First-principles data

Within DFT-r2SCAN, HfGa3 [Pm-3m] is found to have an average volume per atom of 17 Å3/atom. Experiment gives HfGa3 (I4/mmm) a volume of 17.01 Å³/atom (diffraction).
Within r2SCAN+rVV10, Rb2Na2CdP2 [R-3m] is found to have an average volume per atom of 33 Å3/atom.
Cs2RbIrCl6 [Fm-3m] was studied in r2SCAN+rVV10, where its average volume per atom equals 31 Å3/atom.
LaMnCo2 [Pmmn] was studied in DFT-r2SCAN, where its average volume per atom equals 19 Å3/atom.
Sc5MgZr4 [P4/mmm] was studied in DFT-r2SCAN, where its average volume per atom equals 24 Å3/atom.
Within DFT-r2SCAN, Ca2Au3Ga4Sn [P-4m2] is found to have an average volume per atom of 21 Å3/atom.
Sr3Pd2Ga4 [C2/m] was studied in DFT-r2SCAN, where its average volume per atom equals 25 Å3/atom.
Within r2SCAN+U, CaMg14VO16 [Pmmm] is found to have an average volume per atom of 10 Å3/atom.
Pb2Cu7(AsO4)6 [P-1] was studied in r2SCAN+U, where its average volume per atom equals 12 Å3/atom.
Within r2SCAN+rVV10, ordered Ba0.5Ca0.5Se [P63/mmc] is found to have an average volume per atom of 30 Å3/atom.
LiCoAsO4 [Pnma] was studied in r2SCAN+U, where its average volume per atom equals 11 Å3/atom.
C6H15BrN3NaO3 [P31c] was studied in r2SCAN+rVV10, where its average volume per atom equals 8 Å3/atom. Experiment gives it a volume of 8.61 Å³/atom (153 K, diffraction).